| compound | symmetry | case | observed | theory | remark | result |
|---|---|---|---|---|---|---|
| MoSnSi | P3212 | -2% biaxial strain in the (0001) plane | - | r²SCAN+D3(BJ) | - | volume 15.7 Å³ per atom |
| ordered W0.75Mo0.25Te2 | P-6m2 | - | - | LDA | - | volume 24.2 Å³ per atom |
| Cd1 Ge1 Sb2 Se5 | P3m1 | - | - | rev-vdW-DF2 | doubtful: the gap is so narrow that the bands may be inverted | mean electron mass 0.15 electron masses |
| B2 AlRu | - | - | shear modulus = 106 GPa (polycrystal, experimental column of Table 8), Young's modulus = 267 GPa | PW91 | - | density of states within about 0.2 eV of the Fermi level 0.814 states/eV per atom; mean Fermi velocity 5.441 10⁵ m/s; shear modulus (Hill average) 105.0 GPa; Young's modulus (Hill average) 269.0 GPa; elastic constant C11 316.8 GPa; elastic constant C12 148.5 GPa |
| ordered Sb2S1.5Te1.5 | Immm | - | - | PBE | - | energy of formation 0.11 eV per atom |
| orthorhombic calcium bromide | - | +1% uniaxial strain along [010] | unstrained CaBr2 (Pnnm): volume = 32.74 Å³/atom (diffraction) | PET-OMat-S (machine-learned potential) | - | volume 34.4 Å³ per atom |
| SnSiO4 | P21 | - | - | PBE | - | energy of formation -2.05 eV per atom |
| Sc2In2AlN5 | C2/m | -0.75% uniaxial strain along [010] | - | r²SCAN | doubtful | hole mass (harmonic mean over directions) 0.732 m_e |
| B3 N2 P1 | Amm2 | - | - | r²SCAN+D3(BJ) | - | volume 11.2 Å³ per atom |
| Ca2ZrTiO6 | Pmm2 | - | - | PBEsol+U | doubtful: it relaxed to a cell whose proportions differ from the given one's by over 8% | volume 13.0 Å³ per atom |
| Ag3 Au1 O2 | R-3m | at 7.5 GPa | - | PBEsol | - | volume 15.5 Å³ per atom |
| Rb2Sn2H5Br | P4/mmm | - | - | optB86b-vdW | doubtful | density of states within about 0.2 eV of the Fermi level 0.058 states/eV per atom |